Calculated properties

At the optB86b-vdW level, Sc$_2$AsSe (Pmmn) shows a cell volume per atom of 20 Å³/atom.
At the HSE06 level, zinc silicon phosphide (ZnSiP$_2$) (Pna2$_1$) (-0.75% [100] uniaxial strain) shows a photon energy at which the absorption coefficient reaches 10 μm⁻¹ of 3.487 eV, an optical reflectivity at a wavelength of 589 nm of 26.46 %, a refractive index at a wavelength of 589 nm of 3.119, an imaginary part of the refractive index at 589 nm of 0.000, a refractive index at a wavelength of 193 nm of 2.214 and an imaginary part of the refractive index at 193 nm of 2.687. In the lab, unstrained ZnSiP2 (I-42d) shows a refractive index of 3.31 (at 600 nm, in the basal plane, 300 K).
At the WC level, copper(II) sulfide (CuS) (F$\bar{4}$3m) (remark: doubtful: it includes the strain energy of another functional's geometry) shows an enthalpy of formation of -0.2 eV/atom. Experiment gives CuS (P63/mmc) a formation enthalpy of -53.14 kJ/mol (298 K).
According to r2SCAN, BeCu$_2$TiSe$_4$ (I$\bar{4}$2m) has an enthalpy of formation of -0.7 eV/atom.
At the PBEsol level, LiReO4 (I41cd) shows a lowest zone-center optical phonon frequency (negative if imaginary) of 35.70 1/cm, an average high-frequency dielectric constant of 2.724, a polarization-averaged long-wavelength refractive index of 1.650 and a double refraction (n$_e$ − n$_o$) of -0.002.
According to r2SCAN, BaZnIn (C2/m) has an enthalpy of formation of -0.4 eV/atom.
According to B1WC, Ag$_3$AlGa$_2$S$_6$ (P31c) (+2.4% [11$\bar{2}$0] uniaxial strain) has a calculated energy band gap of 2.1 eV.
At the PBEsol level, UIrGa$_5$ (P4/mmm) shows a ρ$_{calc}$ of 10.52 g/cc, a ⟨d$_{NN}$⟩ of 2.647 Å, a cell length a of 4.292 Å, a unit-cell parameter c of 6.675 Å and an average distance from the Ir site to its 8 nearest neighbors of 2.536 Å. As measured, UIrGa5 (P4/mmm) has a = 4.317, c = 6.745 Å (diffraction).